DFT results

Mg3 Rb2 Te4 (Pm) | r²SCAN+rVV10 | net spin moment: 0.00 μB per atom
SiB4CP4 (R3m) | HSE06 | calculated min. direct gap: 3.40 eV
Bi1 O12 Sm1 V2 W2 (P21) | r²SCAN+U | B_0: 157 GPa
Ca1 In1 Se2 (Fd-3m) | r²SCAN+rVV10 | crystal density: 5.02 g/cm3 | E_compound − E_competing phases: 197 meV atom⁻¹ | atomisation energy per atom: 3.86 eV atom⁻¹ | density of states at the Fermi level: 0.58 per eV per atom
Li3Ta3OS2F12 (Cmcm) | r²SCANh (remark: without LO-TO splitting) | highest-frequency Γ mode without LO–TO splitting: 884 1/cm
Fe3 Mn4 N8 Zn1 (P-4m2), j: 1.2, double counting: fixed, bands: r2scan, kelvin: 600, wavelength: 5000 | r²SCAN+DMFT at 600 K with J = 1.2 eV, no U on the anions and a fixed double counting | E_g from paramagnetic DMFT optics: 0.0 eV | DMFT reflectance at 5000 nm: 81 % | optical absorption coefficient α at λ = 5000 nm (DMFT): 24.1 per μm | DMFT optical spectral weight below 0.5 eV relative to band theory: 95 % | DMFT solar absorptance of a flat metal surface: 42 % | light transmittance τ_v (metal film, thickness 10 nm, DMFT): 32 %
Os3 Sc2 Si1 (P63/mmc) | r2SCAN (remark: the magnetic order is undecided) | net spin moment: 0.25 μB per atom
Re2 Ta1 Ti1 (R-3m), (01-18) slab | r2SCAN | workfunction: 4.73 eV
Be3 Mg1 Se4 (I-42m) | r2SCAN | clamped-ion permittivity ε_∞ computed with the r2SCAN functional: 5.25
Co2 Mn1 Sc1 (Fm-3m) | r2SCAN | maximum atomic magnetic moment μ_max: 3.23 μ_B | volume magnetization μ_0M: 0.97 T | abs((N_↑ − N_↓)/(N_↑ + N_↓)) at E_F: 42 % | energy by which FM order is favored over the best competing order: 71 meV per magnetic atom
Gd3 Li1 O16 Si1 W3 (P-4) | r2SCAN (remark: the magnetic order is undecided) | maximum atomic magnetic moment μ_max: 6.88 μ_B | volume magnetization μ_0M: 0.27 T | energy by which FM order is favored over the best competing order: -1 meV per magnetic atom
CaScAg2 (P4/mmm) | PBEsol | mean atomic volume: 21.6 Å³/atom
Ga2 O12 Se3 (R-3) | HSE06 | ΔH_f: -0.96 eV atom⁻¹ [experiment: Ga2 O12 Se3 (phase not stated): formation enthalpy -472.8 kcal/mol (298 K)]
Al2 Ge1 O9 Ti2 (C2/c) | DD-RSH-CAM with spin-orbit coupling | calculated DD-RSH-CAM minimum direct gap minus fundamental gap: 0.18 eV
Au2 Mg1 O4 (I41), (101) slab | r2SCAN (remark: may be polar) | surface energy: 1.45 J m-2
Bi6 Cd1 (R-3) | r²SCAN, intrinsic part, bands filled at 300 K | spin Hall conductivity (r2SCAN): 229 ħ/e S/cm | σ_SH (r2SCAN, spin ∥ spin current): 199 ħ/e S/cm
B2 Bi1 Hf2 (P-6m2) | r2SCAN | ΔH_f: -0.58 eV atom⁻¹
Ca2 Cl2 Te4 Y3 (P-3m1) | r²SCAN+rVV10 | calculated bandgap energy: 0.00 eV
Ir2 Li1 Lu1 Sn2 (P63/mmc) | PBEsol | crystal density: 12.23 g/cm3 | E_compound − E_competing phases: 44 meV atom⁻¹ | density of states at the Fermi level: 0.57 per eV per atom
rock-salt YTe (Fm-3m), (100) surface | r2SCAN | surface energy: 0.30 J m-2
Nb6 Rb1 S8 (P-6) | r2SCAN | electrical resistivity due to phonon scattering at 300 K in the direction of highest conductivity, calculated with r²SCAN: 65.87 μΩ·cm | r2SCAN electrical resistivity anisotropy ratio (max/min): 27.10 | phonon contribution to the resistivity at 77 K (Ziman formula, r2SCAN meta-GGA): 32.56 μΩ·cm | temperature coefficient of the phonon-limited resistivity at 300 K in r2SCAN: 0.356 % per K | Drude momentum relaxation time at T = 300 K calculated with r²SCAN: 5.5 fs | plasma energy ħω_p (r2SCAN): 2.20 eV
Al3 Te5 (P-1) | r2SCAN | mean atomic volume: 34.2 Å³/atom
Lu2PSe (I41/amd), start: r²SCAN | G0W0@r²SCAN | inelastic lifetime τ of 2 eV electrons in the G0W0 approximation: 8.5 fs | single-shot GW inelastic MFP of excited electrons at 2 eV: 5.5 nm | G0W0 hole lifetime at 2 eV: 14.7 fs | hole λ_inel (2 eV, G₀W₀): 6.4 nm | single-shot GW inelastic MFP of excited electrons at 5 eV: 0.9 nm
Ge3 Li1 N4 (Aea2) | r²SCAN+rVV10 | net spin moment: 0.00 μB per atom
Ti2InP (P63/mmc), spin-orbit: if heavy | r2SCAN | 300 K resistivity of 8-nm-wide square nanowires from r2SCAN, corrected for spin-orbit interaction where applicable: 37.0 μΩ·cm
Hf2(CN2)N2 (P-3m1) | r2SCAN | mean atomic volume: 12.3 Å³/atom
B4 Fe2 Mn1 (Immm) | r²SCAN, from the Fermi surface | average unscreened plasma frequency: 2.67 eV
Ba1 Nd2 O5 Pd1 (P4/mbm) | r2SCAN | mean atomic volume: 15.0 Å³/atom [experiment: volume 14.88 Å³/atom (diffraction)]
wurtzite BeO (P63mc) | PBEsol | maximum longitudinal piezoelectric stress coefficient: 0.40 C m⁻² | piezoelectric charge coefficient d_33 along the direction of its maximum: 1.0 pC/N | g_33,max: 15.4 mV m/N | maximum shear piezoelectric coefficient: 1.4 pC/N | d_h: 0.1 pC/N | max. k_t²: 0.5 %
ScAlO3 (P63cm), (10-10) surface | r2SCAN | surface energy: 1.46 J m-2
Er2 O4 Se1 Si1 (Pbcm) | r2SCAN (remark: 4f moments left out) | net spin moment: 0.00 μB per atom
Be2VN3 (Cmc21) | HSEsol | mean atomic volume: 8.4 Å³/atom